We ran GGA-PBEsol on Ir1 O5 W1 in Amm2 (-1% uniaxial strain along [010]) and found that its volume is 12.8 Å³/atom.
We ran optB88-vdW on Pb5 S1 Se2 Te2 in R3m (+2.4% biaxial strain in the (0001) plane, other dimensions held) and found that its electron effective mass is 0.15 m_e.
We ran Tersoff (force field) on Ge1 Si1 in P2₁/m (-1.2% biaxial strain in the (001) plane) (remark: without LO-TO splitting) and found that its highest zone-center phonon is 525 cm-1. In the lab, Si0.5Ge0.5 (diamond-type random alloy, Fd-3m) shows a highest zone-centre phonon of 490 cm⁻¹ (film, 300 K, Raman scattering).
We ran LDA+U on Ge1 O8 Si2 Ti1 in P1̄ and found that its hole mass (harmonic mean over directions) is 1.427 m_e.
When Ni4SiGe3 in Pm is calculated with GGA-PBE, the density of states within about 0.2 eV of the Fermi level is 0.283 states/eV per atom.
When Hf3 In1 N4 in Pm3̄m is calculated with SevenNet-l3i5 (machine-learned potential) (remark: without LO-TO splitting), the highest zone-center phonon is 439 cm-1.
We ran GFN1-xTB (tight binding) on Ge2 Si2 Sn1 in R3m and found that its volume is 24.7 Å³/atom.
We ran r²SCAN on GaAl7As8 in P-4m2 (+3% biaxial strain in the (001) plane, other dimensions held) and found that its mean distance to the nearest neighbour is 2.506 Å, its shortest distance from Al to its first shell of neighbours is 2.505 Å and its longest distance from Al to its first shell of neighbours is 2.509 Å.
When La2YLuO6 in P3m1 (-3% biaxial strain in the (0001) plane) is calculated with GGA-PBE, the volume is 14.5 Å³/atom.
When spinel nickel germanate is calculated with PBEsol+U, the largest spin moment on one atom is 1.677 μB. In the lab, it shows an ordered moment of 2.2 μB (spinel, for Ni, neutron diffraction).
We ran r²SCAN on 4H-germanium in P6₃/mmc and found that its calculated band gap is 0.26 eV.
We ran GGA-PBEsol on an ultrathin sheet of Ag1 B1 P2 S6 (-0.75% biaxial strain in its plane) and found that its ionization potential is 5.71 eV.